First-principles data

[DFT (PBE)] WGeSi, (100)-oriented film, about 8 Å thick, with tantalum in place of the outermost germanium: electron work function = 4.36 eV
[PBE+D3] HT-clinoenstatite magnesium metasilicate (001) surface, thickness t = 9.8 Å: ionization potential (IP) = 6.05 eV
[DFT (PBEsol)] Zr3Ge3N8 in C2, Al_Ge center (site 2 of 2), substitution level 1/6: calculated maximum bandgap in the neighbourhood of the Fermi energy = 1.556 eV, calculated HOMO-LUMO energy gap ΔEHL = 0.000 eV
[DFT-LDA] Bi2Sc2As3I3 in C2/m, 2D sheet, 1 monolayer: electronic density of states near the Fermi level (within about 0.2 eV) = 0.142 states/eV per atom
[DFT (PBEsol)] MgLa3 (111) surface in Pm-3m, thickness t = 8.7 Å: electronic density of states near the Fermi level (within about 0.2 eV) = 1.321 states/eV per atom
[r2SCAN meta-GGA] NiPtSi2 in Pmc2_1, neutral Si_Ni center, 32-atom cell, μi = μi(pure element): formation energy E_f = 3.29 eV
[PET-OMat-S (machine-learned potential)] MnS in Fm-3m: ΔHf = -0.53 eV per atom [experimental value: MnS (alabandite, Fm-3m): formation enthalpy -51.15 kcal/mol (298 K)]
[HSEsol] Ga3AlN4 (010) surface in Cm, thickness t = 4.7 Å: calculated VBM–CBM gap = 2.68 eV [experimental value: Ga3AlN4 (alloy, P63mc): band gap 3.95 eV (film, 106 nm, 300 K, spectroscopic ellipsometry)]